crystal & space group & theory & result & expt. \\
\hline
RbHf$_7$Nb$_2$N$_{10}$ & P$\bar{6}$m2 & r²SCAN & calculated band gap 0.0 eV & - \\
NaLi6Pb8Cl24 & C2 & HSEsol & net magnetic moment 0.0 μB per atom & - \\
wolframite-type nickel molybdate & - & r2SCAN+rVV10 & largest atomic moment 1.59 μB; magnetisation 0.00 T; lead of parallel spins over the best other order -24 meV per magnetic atom & NiMoO4 (C2/m): ordered moment 1.45 μB (for Ni, 1.5 K, neutron powder diffraction) \\
TlInO$_2$(OH)$_2$ & P2$_1$/c & HSE06+D3 & volume 10 Å³ per atom & - \\